Zr$_3$GeSi$_2$N$_8$ (space group Pm, no. 6)
functional: PBEsol
average volume per atom: 13.6 Å3/atom

Ta$_3$Nb (space group Cmmm, no. 65), (010)-oriented surface, slab thickness = 9.4 Å
functional: PET-OMAD-S (machine-learned potential)
surface energy γ: 2.42 J m-2

HfZrN$_2$ (space group P$\bar{6}$m2, no. 187), (11$\bar{2}$0)-oriented surface, slab thickness = 9.4 Å
functional: PBEsol
electron work function: 3.85 eV

rhombohedral BN
functional: rev-vdW-DF2
E$_{form}$: -1.35 eV/atom
measured: formation enthalpy -247.6 kJ/mol (r-BN (rhombohedral), 298 K, derived from measured w-BN to r-BN transformation enthalpy, transformation enthalpy calorimetry)

Hf$_2$CO (space group R$\bar{3}$m, no. 166), (10$\bar{1}$0)-oriented surface, slab thickness = 4.7 Å
functional: PBEsol
surface energy γ: 2.57 J m-2

Re3MoTe8 (space group Pm)
functional: LDA
DOS near E$_F$ (about ±0.4 eV): 0.464 states/eV per atom

MnZn (space group Pm$\bar{3}$m, no. 221), (110)-oriented surface, slab thickness = 17.0 Å
functional: WC
remark: not the ground state
magnetic moment: 1.56 μB per atom

Hf$_3$WAl$_2$C$_2$ (space group P3m1, no. 156)
functional: PET-OMat-S (machine-learned potential)
arithmetic mean of the Voigt and Reuss shear moduli: 105.2 GPa
Young's modulus (Voigt–Reuss–Hill average): 256.6 GPa
C$_{11}$: 284.4 GPa
C$_{12}$: 79.76 GPa
C$_{13}$: 90.96 GPa
C$_{33}$: 279.6 GPa

YN (space group Fm$\bar{3}$m, no. 225), (001)-oriented surface, slab thickness = 14.5 Å
functional: PBEsol
remark: doubtful: it includes the strain energy of another functional's geometry
surface energy γ: 1.09 J m-2

CuAl2-type CrSb$_2$, Sn$_{Sb}$ center, 1-in-16 replacement
functional: PBE
lattice parameter along the a axis: 6.531 Å
unit cell dimension c: 5.732 Å
average distance from the dopant site to its 5 nearest neighbors: 2.888 Å
change in cell volume per atom: -0.484 %

Cd$_2$SSe (space group R3m, no. 160)
functional: PBEsol
computed direct band gap: 0.446 eV

AgCuAl (space group C2/m, no. 12), (100)-oriented surface, slab thickness = 19.7 Å
functional: PET-OMat-S (machine-learned potential)
surface energy γ: 1.11 J m-2

ZrWSi (space group Ima2, no. 46), (010)-oriented surface, slab thickness = 9.4 Å
functional: PBEsol
DOS near E$_F$ (about ±0.2 eV): 0.869 states/eV per atom

Ge$_4$H, free-standing 2D crystal, chlorine replacing the outermost hydrogen
functional: HSE06
conduction band minimum below the vacuum level: 5.60 eV

BiSb3Se2Te4 (space group Cm)
functional: PBE+D3(BJ)
average volume per atom: 30.2 Å3/atom

Au$_6$AsPS$_6$ (space group R3, no. 146)
functional: PET-MAD-S 1.6 (machine-learned potential)
compression modulus: 29 GPa

MnP-type PdGe (space group Pnma, no. 62)
functional: r2SCAN
DOS near E$_F$ (about ±0.2 eV): 0.273 states/eV per atom

TiPdSi2 (space group P21/m), (010) surface, 7.0 Å film
functional: rev-vdW-DF2
electron work function: 4.69 eV

MgZnO$_2$ (space group P$\bar{4}$m2, no. 115)
functional: PBEsol
arithmetic mean of the Voigt and Reuss shear moduli: 42.42 GPa
Young's modulus (Voigt–Reuss–Hill average): 114.9 GPa
C$_{11}$: 213.0 GPa
C$_{12}$: 69.61 GPa
C$_{13}$: 117.6 GPa
C$_{33}$: 147.7 GPa

GaSb-I, (110)-oriented surface, slab thickness = 4.3 Å
functional: PBEsol
conduction band minimum below the vacuum level: 3.92 eV
measured: electron affinity 4.06 eV (single crystal, (110) face, photoelectric threshold minus gap)

Sn$_3$Ge$_4$SiC$_2$ (space group Cm, no. 8)
functional: PBEsol
DOS near E$_F$ (about ±0.4 eV): 0.100 states/eV per atom

K$_2$AgBi (space group Cmcm, no. 63)
functional: LDA
m$_e$*: 0.21 m0

zinc-blende CuCl
functional: PBEsol
E$_{form}$: -0.42 eV/atom
measured: formation enthalpy -0.705 eV/atom (298 K)

InN (space group F-43m), neutral N vacancy, 32-atom cell, In-rich
functional: PBE+D3(BJ)
remark: doubtful: it includes the strain energy of another functional's geometry
formation energy: 1.46 eV

V$_4$GeS$_8$ (space group I$\bar{4}$m2, no. 119)
functional: PBE
DOS near E$_F$ (about ±0.4 eV): 0.466 states/eV per atom
spin polarisation in the vicinity of the Fermi level: -22.53 %
largest on-site spin moment: 0.968 Bohr magnetons
measured: V4GeS8 (F-43m): ordered moment 0.5 μB (for V, neutron diffraction)

MoTaV2O8 (space group Cm)
functional: HSE06
magnetic moment: 0.42 μB per atom

beta-KBiS$_2$
functional: PBE0@PBE
computed band gap: 2.77 eV
measured: optical gap 1.55 eV (at room temperature, by diffuse reflectance, on a powder)

Zr$_2$AlN$_3$ (space group I4/mmm, no. 139)
functional: PBEsol
computed band gap: 0.00 eV

ZrTiSe2Te2, neutral Te vacancy (next to 2 Ti and 1 Zr) in a sheet, 36-atom cell
functional: LDA
remark: doubtful
electron work function: 5.17 eV

Cd$_3$Hg$_2$S$_4$Se (space group R3m, no. 160)
functional: PBE0
computed band gap: 1.54 eV

ferroelectric orthorhombic HfO$_2$, neutral V$_{O}$ center (4-fold site), O-rich environment, 24 atoms per supercell
functional: r2SCAN+D3(BJ)-ATM
remark: doubtful: it includes the strain energy of another functional's geometry
formation energy: 6.68 eV

CuAlW$_2$O$_8$ (space group C2/c, no. 15)
functional: PBEsol
mass per unit volume: 7.817 g/cm3
avg. NN distance r$_{NN}$: 1.872 Å
lattice parameter along the a axis: 9.071 Å
lattice parameter b: 11.22 Å
unit cell dimension c: 4.894 Å
lattice parameter β (conventional cell): 90.31 deg